Sn2PbS3 (space group P-3m1), (10-10) surface, 7.2 Å film; PBE; E_vac − E_CBM: 4.36 eV
Ga2AlSb3 (space group P3m1), (11-20) surface, 8.8 Å film; HSE06@PBE; ionization potential (IP): 4.95 eV
Al3N2P (space group No. 156); SevenNet-0 (machine-learned potential); E_form: -0.90 eV/atom
wurtzite GaAs (space group P63mc), (10-10) surface, 7.0 Å film; r2SCAN; E_vac − E_CBM: 3.74 eV; vs experimental value: GaAs (F-43m): electron affinity = 4.07 eV (p-type)
tungsten dinitride (WN2) (space group No. 187); RPBE; V/N: 9.8 A^3/atom; vs experimental value: WN2 (R-3m): volume = 13.18 Å³/atom (diffraction)
NbZrO4 (niobium zirconium oxide) (space group No. 115), Sc_Nb, -2.4% (001) epitaxial strain, dopant fraction 1/4; PBEsol (remark: doubtful); D(E) averaged from about 0.4 eV below to about 0.4 eV above E_F: 0.338 states/eV per atom
PdPtSTe (space group R3m), sheet, 4 layers; rev-vdW-DF2 (remark: doubtful); E_vac − E_F: 5.75 eV
Ru-Co-Al compound RuCoAl2 (space group No. 4); LDA; V/N: 12.5 A^3/atom
NbP (space group I41md), neutral Li interstitial, 36-atom cell, P-rich; PBE (remark: doubtful: it includes the strain energy of another functional's geometry); defect formation energy: 1.18 eV
YIr2Si2 (yttrium iridium silicide) (space group No. 139), Sn_Si, 1/10 substitution; r2SCAN+SOC; D(E) averaged from about 0.4 eV below to about 0.4 eV above E_F: 0.301 states/eV per atom
CuAu-ordered AlGaN2 (space group P-4m2); PET-MAD-S 1.6 (machine-learned potential); mixing enthalpy with respect to F-43m GaN and F-43m AlN: -2.514 meV atom⁻¹
Co-Ag-Al compound CoAgAl2 (space group No. 123), neutral Co_Ag, -2.4% biaxial strain in the (001) plane of the ordered structure, 32-atom supercell, referenced to the pure elements; revPBE (remark: doubtful: it includes the strain energy of another functional's geometry); defect formation energy: -0.54 eV